1. RbCdBiBr6 in P312: DD-RSH-CAM theoretical smallest direct gap 5.588 eV
2. Ir2Co5 in R-3m: PET-OMat-S (machine-learned potential) volume 12.3 Å3/atom
3. Ti2SnSe6 in C2/m: DFT-HSE06 theoretical smallest direct gap 0.828 eV
4. HfAl2F8 in C2/m, on the lattice of HfGa2F8: MGGAC directional harmonic mean hole mass ⟨1/m_h*⟩⁻¹ 1.987 mₑ
5. CdSbTe2Cl in C2/m: DFT-r2SCAN electron band mass 0.21 mₑ
6. Co2Pd2Cu in I4mm: PET-OMat-S (machine-learned potential) c44 95.12 GPa, ν (Hill average) 0.329, v_L (polycrystal) 4.995 km s⁻¹, shear sound speed (polycrystalline) 2.521 km s⁻¹, Debye temperature (elastic) 358.8 K
7. Ra2SH2 in I4/mmm: DFT-PBEsol static dielectric constant κ 14.4
8. BaZnSb2 in P4/nmm, under biaxial strain of +1.6% in the (001) plane: DFT-PBEsol (remark: doubtful) N(E) within ~0.2 eV of E_F 0.171 states/eV per atom
9. ZnMn2TiO6 in R3, under biaxial strain of +0.75% in the (0001) plane: rMS-RPBEl net magnetization 0.20 μB per atom
10. RbNa2Bi in Fm-3m: WC volume 32.1 Å3/atom
11. ScPt2Ga in Cmcm: MACE-MPA-0 (machine-learned potential) volume 16.9 Å3/atom
12. CaPtGa6 in P4/mmm: DFT-PBEsol ΔH_f -0.48 eV atom⁻¹
13. PdHgIn4 in P4/mmm: PET-OMat-S (machine-learned potential) volume 25.9 Å3/atom
14. Y5SbBi4 in I4/m: MACE-MPA-0 (machine-learned potential) bulk modulus K 53 GPa
15. CdZnSSe in P63mc: DFT-r2SCAN volume 24.1 Å3/atom
16. C14H8S6 in P21/c, at 1 GPa: r2SCAN+D3(BJ) unit-cell edge length a 7.492 Å, b lattice parameter 5.907 Å, lattice constant c 30.85 Å, crystal density 1.819 g/cc, average nearest-neighbor distance ⟨d_NN⟩ 1.278 Å, minimum first-shell coordination distance d_min of C 1.075 Å; vs expt.: C14H8S6 (P21/c): a = 7.829 Å (single crystal, 298.1 K, single-crystal X-ray diffraction, on the paper's own axes)
17. Zr2Re2STe7 in P3m1: rVV10 N(E) within ~0.4 eV of E_F 0.655 states/eV per atom
18. ScBiO3 in Cc, uniaxial [001] strain of +0.75%: DFT-PBEsol (remark: doubtful) directional harmonic mean hole mass ⟨1/m_h*⟩⁻¹ 1.807 mₑ
19. UCuSb in P63/mmc: DFT-PBEsol net magnetization 0.82 μB per atom
20. LaCuSb in P63/mmc: PET-MAD-S 1.6 (machine-learned potential) volume 24.8 Å3/atom
21. CaMg2Ge2 in I4/mmm: DFT-PBEsol bulk modulus K 52 GPa
22. Ba3ZnTaNbO9 in P3m1: MACE-MPA-0 (machine-learned potential) frequency of the lowest Γ-point optical mode (negative values denote imaginary frequencies) 84.53 1/cm
23. Sc2ZnSb4 in P-4m2, under biaxial strain of +1.6% in the (001) plane: DFT-r2SCAN (remark: doubtful) strain-induced change in total energy 4.405 meV/atom
24. CsSrP in P4/nmm, lattice parameters set to CsCaP values: DFT-PBEsol isotropic shear modulus μ (Hill approximation) 11.29 GPa, modulus of elasticity (Hill average) 30.17 GPa, c11 48.96 GPa, c12 18.89 GPa, c13 22.52 GPa
25. MgNbFe2 in Fm-3m: DFT-HSE06 N(E) within ~0.2 eV of E_F 0.283 states/eV per atom, electron spin polarization in an energy window around E_F 15.56 %, maximum local spin moment 3.392 μB
26. Ni4In3 in I4/mmm: MACE-MPA-0 (machine-learned potential) (remark: doubtful: it relaxed to a cell whose proportions differ from the given one's by over 8%) volume 15.3 Å3/atom
27. V2ZrPd4Ge2Si2 in Immm: DFT-r2SCAN theoretical electronic band gap 0.00 eV
28. TiO2(B) in C2/m, +0.5% uniaxial strain along [100]: DFT-HSE06 theoretical electronic band gap 4.36 eV; vs expt.: TiO2 (TiO2 (B), C2/m): band gap 3.0 eV (n-type)
29. Cu3CdHfO6 in R3m: DFT-r2SCAN theoretical electronic band gap 0.00 eV
30. Cs2SCl2Br4 in I4/mmm: DFT-PBEsol electron band mass 0.44 mₑ
31. Li2GaMnSe4 in P2/m, ferromagnetic (100) planes stacked antiferromagnetically: DFT-PBEsol volume 18.5 Å3/atom
32. MnCo in Pnma: optB88-vdW N(E) within ~0.2 eV of E_F 1.121 states/eV per atom